First-principles data

SnPbBa2O6 [C2/m] | PBEsol | calculated band gap Eg: 0.51 eV
Pd2Ni4ZnCd5 [I4/mmm], at 1.5 GPa | HSE06 | calculated band gap Eg: 0.00 eV
Al2GaN3 [Imm2], uniaxial strain ∥ [001]: +1.5%, transverse dimensions constant | DD-r2SCANH | calculated band gap Eg: 5.14 eV [experiment: Al2GaN3 (alloy, P63mc): band gap = 4.87 eV (film, optical transmittance and reflectance)]
ordered In0.6Al0.4As [R3m] | r2SCAN+D3(BJ)-ATM | calculated band gap Eg: 0.72 eV
InKH2 [Cmcm] | PBEsol0 | calculated band gap Eg: 2.37 eV
HfWS3Se [P3m1] | HSE06 | calculated band gap Eg: 0.00 eV
Co3Ni2Rh [P4/mmm] | r2SCAN | calculated band gap Eg: 0.00 eV
Al2InScN4 [C2/m] | DD-PBE0 | calculated band gap Eg: 2.96 eV
V2NbSi6 [C222] | HSE06 | calculated band gap Eg: 0.00 eV
GaB3N3As [P3m1] | HSE06 (remark: doubtful) | calculated band gap Eg: 0.48 eV
Ga5FeHf [P4/mmm], -2.4% [100] uniaxial strain | r2SCAN | calculated band gap Eg: 0.00 eV
Ga2Al2PAs3 [Fmm2], -0.75% biaxial strain in the (001) plane | B1WC | calculated band gap Eg: 2.04 eV
D022 Pd3Nb, +3.6% [110]/[001] shear strain | HSE06 | calculated band gap Eg: 0.00 eV
Sn2HfSSe5 [P3m1] | r2SCAN | calculated band gap Eg: 0.68 eV
RbICl2 [R-3m] | HSE06 | calculated band gap Eg: 3.20 eV
RuIn3 [P42/mnm], +3.6% shear strain between [001] and [110] | HISS | calculated band gap Eg: 0.53 eV